| compound | symmetry | system | functional | remark | result | measured |
|---|---|---|---|---|---|---|
| ordered Hf0.5Zr0.5B2 | P6/mmm, #191 | 2 + 2 superlattice | DFT (PBEsol) | - | electronic density of states near the Fermi level (within about 0.4 eV) 0.096 states/eV per atom; G_Hill 249.4 GPa; Young's modulus (Voigt–Reuss–Hill average) 564.9 GPa; elastic constant C11 606.0 GPa; elastic constant C12 60.52 GPa; elastic constant C13 129.2 GPa | Hf0.5Zr0.5B2 (alloy, P6/mmm): Young's modulus 528.2 GPa (98% dense, micro-indentation) |
| Cu1 O1 | P42/mmc, #131 | - | r²SCAN+rVV10 | - | electronic density of states near the Fermi level (within about 0.4 eV) 0.561 states/eV per atom | - |
| PdAgAuSe | Amm2 | 1 + 1 superlattice | HSE06 hybrid DFT | - | electronic density of states near the Fermi level (within about 0.4 eV) 0.190 states/eV per atom | - |
| Al2 Co1 Cu2 | Imm2, #44 | - | TPSS | - | electronic density of states near the Fermi level (within about 0.4 eV) 0.473 states/eV per atom | - |
| Cd1 Se1 Sn1 | Cmme, #67 | - | PBEsol+D3(BJ) | - | electronic density of states near the Fermi level (within about 0.4 eV) 0.231 states/eV per atom | - |
| L12 NbIr3 | - | - | DFT (PBEsol) | - | electronic density of states near the Fermi level (within about 0.4 eV) 0.430 states/eV per atom | - |
| Mo1 P1 | Pnma, #62 | - | HSE06 hybrid DFT | doubtful: the average over energy may be far from the value at the Fermi level itself, and can even change the other way | electronic density of states near the Fermi level (within about 0.4 eV) 0.370 states/eV per atom | - |
| HfGaSn2 | I4/mmm | - | DFT-LDA | - | electronic density of states near the Fermi level (within about 0.4 eV) 0.585 states/eV per atom | - |
| ordered NbIrSi0.5Ge0.5 | P-6m2, #187 | - | HSE06 hybrid DFT | - | electronic density of states near the Fermi level (within about 0.4 eV) 0.212 states/eV per atom | - |
| ZrNiAuSi2 | I-4m2 | - | r²SCAN-L | - | electronic density of states near the Fermi level (within about 0.4 eV) 0.382 states/eV per atom | - |
| ordered Hf0.5Zr0.5NiSi2 | P4mm, #99 | - | HSE12 | - | electronic density of states near the Fermi level (within about 0.4 eV) 0.394 states/eV per atom | - |
| Ge1 Pb1 Pt4 Y2 | P-6m2, #187 | 2 + 2 superlattice | optB88-vdW | - | electronic density of states near the Fermi level (within about 0.4 eV) 0.468 states/eV per atom | - |